SCAN gives fluorite-type SnO2 a relative energy vs. the Cc polymorph of -253.2 meV per atom. r2SCAN meta-GGA gives LuScAu2O6 (P2/m) (+1.5% (100) biaxial strain) a lowest zone-center optical phonon frequency (negative if imaginary) of 65.92 cm-1. optB88-vdW gives AcScTeO6 (P312) a calculated band-gap energy of 2.76 eV. r2SCAN meta-GGA predicts that ZrPtGeSi (Pmn21) (remark: doubtful: the result may have an error that comes from the set-up or the analysis) has an average distance from the Pt site to its 7 nearest neighbors of 2.659 angstrom. DFT-LDA gives Mg2GeSe4 (Fd-3m) (1.5 GPa) a volume of 22.1 A^3/atom. DFT (PBEsol) predicts that V3Al (P4/mmm) (-0.8% (100) biaxial strain) (remark: without LO-TO splitting) has a highest-frequency Γ mode without LO–TO splitting of 337 cm-1. HSE06 hybrid DFT predicts that double perovskite Sr2ZnMoO6 (I4/m) has a calculated minimum direct band gap of 3.901 eV. r2SCAN meta-GGA predicts that CsKLi2S2 (P4mm) has a hole eff. mass (directional harmonic avg.) of 1.147 m_e. PBEsol+SOC predicts that CsKBrI (R3m) (+2% uniaxial strain along [0001], other dimensions held) has a calculated minimum direct band gap of 3.294 eV. r2SCAN+SOC predicts that LiMgPtSb (F-43m) has a volume of 17.0 A^3/atom. r2SCAN meta-GGA predicts that BaCaIrAgN (Imma) ((001) biaxial strain, ε∥ = +1%, ε⊥ = 0) has a lowest zone-center optical phonon frequency (negative if imaginary) of 16.44 cm-1. r2SCAN meta-GGA predicts that orthorhombic GeSe (-0.5% (001) biaxial strain) has a calculated minimum direct band gap of 1.039 eV. Experimentally, unstrained GeSe (orthorhombic layered, Pnma) has a smallest direct gap of 1.21 eV (300 K, photoreflectance). HSE06 hybrid DFT gives K2AlO2F (P-3m1) a volume of 12.7 A^3/atom. PBEsol+D3 predicts that BaCaH2N2 (I41md) has a volume of 14.1 A^3/atom. HSE06+BSE gives ordered Si0.25Ge0.75O2 (P-4) (-1.2% (001) biaxial strain) an Eb (lowest direct exciton) of 1.374 eV, an E_opt (first bright exciton) of 4.816 eV and a refractive index n at 589 nm with electron-hole interaction of 1.671. SOGGA11 gives hexagonal Pd2Ge (P-62m) (+1% biaxial strain in the (0001) plane) a volume of 15.6 A^3/atom. HSE06 hybrid DFT predicts that CuNiSi4 (R-3m) has a bulk modulus K of 135 GPa. B3PW91 predicts that Cs2SiCl6 (Fm-3m) has a calculated minimum direct band gap of 5.179 eV. DFT (PBEsol) predicts that AgLi2LaP2 (P-3m1) (ε_[0001] = +3%, uniaxial) has a calculated minimum direct band gap of 0.247 eV. OFR2 predicts that Ta3TiV2C6 (P4mm) has a volume of 10.3 A^3/atom. PET-OMat-S (machine-learned potential) gives Au5Ge (C2/m) a formation energy per atom of 0.03 eV atom⁻¹. HSE12s predicts that Mg3Hf3NiPd5 (Cmm2) (8 GPa) has a volume of 16.1 A^3/atom. PET-OMAD-S+D3(BJ) (machine-learned potential) gives CsNaK4I6 (C2/m) a formation energy per atom of -1.72 eV atom⁻¹. DFT (PBEsol) gives hexagonal close-packed Na an electronic density of states near the Fermi level (within about 0.4 eV) of 0.461 states/eV per atom, a G_VRH of 2.74 GPa, a Young's modulus (Voigt–Reuss–Hill average) of 7.38 GPa, a C11 of 11.64 GPa, a C12 of 7.68 GPa and a C13 of 4.81 GPa. In the lab, Na (Im-3m) shows a shear modulus of 2.53 GPa. In the lab, Na (bcc, Im-3m) shows a Young's modulus of 6.8 GPa.